When W is calculated with LAK, the average volume per atom is 16.5 Å3/atom. As measured, it has a volume of 15.85 Å³/atom (298 K, diffraction).

We ran DFT-PBEsol on Mg2Si (#225) (+1.5% uniaxial strain along [001]) and found that its mass density is 1.997 g/cm³, its avg. NN distance rNN is 2.746 Å, its shortest bond length from Mg to its first coordination sphere is 2.746 Å, its longest Mg–neighbour distance in the first coordination sphere is 2.746 Å and its mean transverse strain ε_trans is -0.248 %. Measurements on unstrained Mg2Si (fluorite, Fm-3m) find a density of 1.94 g/cm³ (293 K).

We ran optB88-vdW on D022 Al3Nb and found that its electronic density of states near the Fermi level (within about 0.2 eV) is 0.127 states/eV per atom.

When Cu2AgTi (#119) is calculated with EAM (force field) (remark: doubtful: it relaxed to a cell whose proportions differ from the given one's by over 8%; without LO-TO splitting), the top zone-centre optical mode is 256 cm^-1.

We ran DFT-HSE06 on ScIn2N3 (#164) and found that its computed lowest direct band-gap energy E_dir is 2.348 eV.

We ran DFT-HSE06 on zincblende ZnO (+0.75% biaxial strain in the (001) plane) and found that its computed band-gap energy is 2.35 eV. As measured, unstrained ZnO (zinc blende, F-43m) has a band gap of 3.27 eV.

We ran DFT-r2SCAN on CsCl-type WTa and found that its electronic density of states near the Fermi level (within about 0.2 eV) is 0.707 states/eV per atom, its average vF is 6.949 10⁵ m/s, its orientationally averaged unscreened plasma frequency is 8.098 eV and its ρ0λ averaged over transport directions is 6.168 10⁻¹⁶ Ω m².

We ran PET-OMAD-S (machine-learned potential) on rhombohedral NbKO3 (at 4 GPa) and found that its directionally averaged lattice thermal conductivity κL at room temperature is 10.10 W/m·K, its lattice thermal conductivity perpendicular to the c axis at room temperature is 10.02 W/m·K, its κph ∥ c at room temperature is 10.25 W/m·K and its average lattice thermal conductivity of the isotopically pure crystal at room temperature is 10.15 W/m·K. When NbKO3 (orthorhombic, Amm2) at ambient pressure is measured, the thermal conductivity is 4 W/(m K).

We ran r2SCAN+D3(BJ) on wurtzite CdSe and found that its harmonic mean of the directional hole effective masses is 0.271 m_e. As measured, it has a hole mass of 0.6 m_e (density-of-states).

We ran DFT-PBEsol on Li2PtCl6 (Fm-3m) and found that its harmonic mean of the directional hole effective masses is 1.968 m_e.

When ZnAgP (#216) is calculated with DFT-PBEsol, the average volume per atom is 17.2 Å3/atom.

We ran RPBE on NbTaMo (I4mm) (on the lattice of NbWMo) and found that its computed band-gap energy is 0.00 eV.